Rb2ZnCl4 (I4/mmm) by HSE06 => computed smallest direct gap 5.086 eV
CsRbCaBrI3 (No. 44) by HISS => computed band gap 5.22 eV
RhSn2 (No. 225), -2% (001) biaxial strain by WC => volume 20.8 Å³ per atom; vs expt.: unstrained RhSn2 (I4/mcm): volume = 19.25 Å³/atom (diffraction)
LaZrCu2Ga2 (No. 187) by PET-MAD-S 1.6 (machine-learned potential) => bulk modulus 84 GPa
Sc3NiAu2 (P4/mmm) by AM05 => computed band gap 0.00 eV
CdAg2VS4 (No. 82) by PET-OMat-S (machine-learned potential) => volume 23.3 Å³ per atom
LiC2O2 (No. 12) by PBEsol (remark: without LO-TO splitting) => highest zone-center phonon 1831 cm⁻¹
CsNaZnS2 (No. 119) by TPSS => electron effective mass 0.27 electron masses
Sr2CdO3 (No. 71) by PBEsol => hole mass (harmonic mean over directions) 1.393 m_e, shear modulus (Hill average) 39.92 GPa, Young's modulus (Hill average) 104.3 GPa, Poisson's ratio (Hill average) 0.307, longitudinal speed of sound in a polycrystal 4.964 km/s
KRuF6 (No. 148) by TASK => magnetic moment 0.38 μB per atom
In3GaSe3S (No. 8) by r²SCAN+D3(BJ) => shortest distance from Ga to its first shell of neighbours 2.455 Å, longest distance from Ga to its first shell of neighbours 2.637 Å
Al4C2SSe (No. 82), +5.4% [100]/[001] shear strain by GW (G0W0@r²SCAN) => computed band gap 2.29 eV
VNbO5 (No. 129) by rVV10 (remark: without LO-TO splitting) => highest zone-center phonon 902 cm⁻¹
Rb2CrF5 (No. 123), +3% (001) biaxial strain by PBEsol+U => largest spin moment on one atom 2.925 μB
Sr3PtO4 (I4/mmm), on the lattice of Ba3PtO4 by HSE06 => computed band gap 3.00 eV
MnZnGe (P4/nmm) by HISS (remark: not the ground state; without LO-TO splitting) => highest zone-center phonon 240 cm⁻¹
MgCdZn4O6 (No. 25) by DD-RSH-CAM => computed smallest direct gap 3.447 eV
SnTaGe2 (No. 26) by r2SCAN => density of states within about 0.2 eV of the Fermi level 0.433 states/eV per atom
Na2Ga2OSe3 (No. 5), uniaxial strain ∥ [010]: +1%, transverse dimensions constant by r2SCAN => lowest optical phonon at the zone centre (negative if imaginary) 61.18 cm⁻¹, mean electronic relative permittivity 4.706, long-wavelength refractive index (mean over directions) 2.169
Na3TlI4 (No. 65) by r²SCAN+D3(BJ) => formation energy -1.47 eV per atom
ZrMoS4 (No. 59) by r2SCAN => density of states within about 0.4 eV of the Fermi level 0.539 states/eV per atom
Pt5Ga (No. 65) by WC => density of states within about 0.2 eV of the Fermi level 0.870 states/eV per atom
Ga3Al3P2Sb4 (No. 156) by PET-MAD-S 1.6 (machine-learned potential) => shear modulus (Hill average) 31.69 GPa, Young's modulus (Hill average) 79.94 GPa, elastic constant C11 97.70 GPa, elastic constant C12 35.96 GPa, elastic constant C13 27.38 GPa, elastic constant C33 127.2 GPa
TiVAs (No. 129) by PBEsol+DMFT => largest lasting moment of a d shell in the paramagnet 0.264 μB, largest instantaneous moment of a d shell 1.954 μB, mass enhancement of the quasiparticles 1.341
SrLa2HfO6 (No. 146) by HISS => electron effective mass 0.53 electron masses
SrAu2InSn (No. 44) by PBEsol+D3 (remark: doubtful: it includes the strain energy of another functional's geometry) => formation energy -0.51 eV per atom
Al6P5As (No. 115), uniaxial [001] strain of +1.6% by r2SCAN => energy relative to the unstrained cell 1.548 meV/atom, uniaxial stress, positive in tension 1.517 GPa
BaPdAlSi2 (No. 119), same cell size and shape as CaPdAlSi2 by HSE06 => computed band gap 0.00 eV
CGe2Si5 (No. 121) by MN15-L => computed smallest direct gap 0.668 eV
In3Ga3Sb2P4 (No. 8), +1.6% biaxial strain parallel to (001), zero out-of-plane strain by r2SCAN => energy relative to the unstrained cell 5.968 meV/atom, mean in-plane stress, positive in tension 2.253 GPa
CuBC4N4 (No. 215), uniaxial [001] strain of -1.5% by MACE-MPA-0 (machine-learned potential) => volume 15.4 Å³ per atom
Sr2ScO3H (No. 107) by DD-r²SCANH => computed band gap 6.66 eV